We ran PBEsol on Ba2SrZn3O6 (C2) and found that its bulk modulus B is 94 GPa.
We ran LDA on MgTaAu2 (P4/mmm) (at the lattice parameters of MgTaIr2) and found that its average DOS within approximately ±0.2 eV of the Fermi level is 0.544 states/eV per atom and its average Fermi velocity is 6.678 10⁵ m/s.
When Hf3CN2 (Immm) is calculated with HSE06 (remark: without LO-TO splitting), the highest Γ-point phonon frequency is 633 cm-1.
We ran PBEsol on 2H-Ag (biaxially strained by -1% in the (11-20) plane) and found that its frequency of the lowest Γ-point optical mode (negative values denote imaginary frequencies) is 69.89 cm-1.
When Pb4SnSTe4 (R-3m) (biaxially strained by +1% in the (10-10) plane) is calculated with r2SCAN, the V/N is 32.9 Å³/atom.
When SnGe (P63mc) (+1% axial strain along [0001] at fixed cross-section) is calculated with HSE06, the calculated bandgap is 0.00 eV.
When Ni2Cu2Ge (P-3m1) is calculated with PBEsol, the V/N is 12.6 Å³/atom.
When KLa2NbO6 (C2/m) (biaxially strained by +2% in the (001) plane) is calculated with PBEsol, the V/N is 15.8 Å³/atom.
When PbCdSn2Se4 (C2/m) is calculated with M06-2X, the calculated bandgap is 2.75 eV.
We ran PBEsol on PtPdIn (C2/m) and found that its formation energy is -0.47 eV atom⁻¹.
When Mg2HgZnSe4 (P-4m2) is calculated with HSE06, the calculated direct band gap is 1.986 eV and the direction-averaged hole mass mh (harmonic mean) is 0.400 m₀.
In the lab, NbN (P-6m2) at ambient pressure shows a volume of 10.44 Å³/atom (diffraction). When WC-type NbN (at 5 gigapascals) is calculated with r²SCAN+rVV10, the V/N is 10.9 Å³/atom.
When 2H-YCuO2 (P63/mmc) (+3.6% shear strain between [11-20] and [1-100]) is calculated with PBEsol, the static εr is 11.1.
When KRbCrH5 (Pmmm) is calculated with optPBE-vdW (remark: not the ground state), the net magnetization is 0.38 μ_B/atom.
When CrAu3 (Pm-3m) (at the lattice parameters of CrIr3) is calculated with PBEsol+DMFT, the largest persistent d-electron local moment in the paramagnet is 4.192 Bohr magnetons and the max. d-shell μ_inst is 4.290 Bohr magnetons.
When SnTe2 (I4/mmm) is calculated with LDA (VWN), the average DOS within approximately ±0.2 eV of the Fermi level is 0.614 states/eV per atom.
We ran r²SCAN+D3(BJ) on RbAlTe2 (C2/c) and found that its direction-averaged hole mass mh (harmonic mean) is 0.722 m₀.
In the lab, Sb2O3 (Fd-3m) shows an optical gap of 4.0 eV (roughly, for indirect transitions, at an unstated temperature, by optical measurements). We ran HSE06 on Sb2O3 (Fdd2) and found that its calculated bandgap is 4.00 eV.
We ran PET-OMat-S+D3(BJ) (machine-learned potential) on In3PSb2 (P3m1) and found that its frequency of the lowest Γ-point optical mode (negative values denote imaginary frequencies) is 16.59 cm-1.
When GaAl2B2N5 (R3m) (biaxially strained by -0.75% in the (0001) plane) is calculated with r²SCANh, the calculated bandgap is 3.67 eV.
We ran HSE06 on CaAgAl6 (P4/mmm) and found that its calculated bandgap is 0.00 eV.
When CdHfN2 (R-3m) (+1.6% biaxial strain in the (0001) plane, other dimensions held) is calculated with PBEsol (remark: without LO-TO splitting), the highest Γ-point phonon frequency is 572 cm-1.
When Si3Ge2Sn (I-4m2) (uniaxial [001] strain of -1.2%) is calculated with PET-MAD-S 1.6 (machine-learned potential), the V/N is 23.1 Å³/atom.
We ran vdW-DF on GaAlBi2 (R3m) and found that its V/N is 35.7 Å³/atom.
We ran PBEsol on K2NaBi (F-43m) (remark: doubtful: the gap is so narrow that the bands may be crossed or inverted) and found that its calculated bandgap is 0.13 eV.
When unstrained CdS (P63mc) is measured, the band gap is 2.4 eV (bulk). When wurtzite CdS (+1.5% shear deformation between [0001] and [1-100]) is calculated with HSE06, the calculated bandgap is 1.98 eV.
We ran mBEEF on Ga2Sc3N5 (C2/m) and found that its formation energy is -1.25 eV atom⁻¹.
When Y3Zn (P4/mmm) is calculated with HSE06, the average DOS within approximately ±0.2 eV of the Fermi level is 0.829 states/eV per atom and the average Fermi velocity is 2.545 10⁵ m/s.
We ran PET-OMat-S (machine-learned potential) on InAl2P2Bi (I-4m2) (remark: without LO-TO splitting) and found that its highest Γ-point phonon frequency is 367 cm-1.
When TiAuAl (F-43m) is calculated with PET-OMAD-S (machine-learned potential), the G_VRH is 64.84 GPa, the polycrystalline Young's modulus (Hill) is 167.4 GPa, the elastic tensor component C11 is 198.4 GPa, the elastic tensor component C12 is 101.2 GPa, the elastic tensor component C44 is 78.64 GPa and the VRH Poisson's ratio is 0.291.
We ran PBEsol on Ca6AgAuAl4 (I4/mmm) and found that its mass per unit volume is 3.726 g/cm³, its average nearest-neighbor distance is 3.133 Å, its a-axis lattice constant is 5.156 Å, its lattice parameter c is 21.90 Å and its average nearest-neighbor distance at the 14-coordinate Al site is 3.378 Å.
We ran AK13 on Mg5SSe4 (Immm) (+3.6% axial strain along [010] at fixed cross-section) and found that its calculated direct band gap is 3.531 eV.